Calculated properties

## beta-Ag8SnSe6, r2SCAN-optimized structure
G0W0 from HSE06 results
remark: it relaxed far from the starting structure
calculated electronic band gap: 1.14 eV
measured: band gap 0.82 eV

## Bi2MgO4 (C2/m), Pb(Bi) center, in the growth regime where the defect forms most readily
r2SCAN with HSE06 band edges results
formation energy in the +1 charge state with the Fermi level at the valence band maximum: 0.18 eV